Formula & Space group & Theory & Atomic volume [Å³ per atom] & observed \\
\hline
Al$_{4}$Ba$_{2}$MgSi & No. 59 & GGA-PBE & 25.5 & - \\
AuLi$_{2}$Na & No. 225 & r²SCAN & 17.8 & - \\
B$_{2}$Ga$_{3}$Mo$_{2}$ & No. 65 & r2SCAN+rVV10 & 13.6 & - \\
AsBe$_{2}$GaTe$_{2}$ & No. 44 & r2SCAN+rVV10 & 22.4 & - \\
ZnInAlSe4 & I-4 & r2SCAN+rVV10 & 25.5 & - \\
rock-salt CsCl & Fm-3m & r2SCAN+rVV10 & 41.5 & volume 43.24 Å³/atom (diffraction) \\
Cs$_{2}$Na$_{6}$Pd & No. 115 & r2SCAN+rVV10 & 54.9 & - \\
As$_{2}$Cs$_{2}$CuNi & No. 26 & r²SCAN & 30.9 & - \\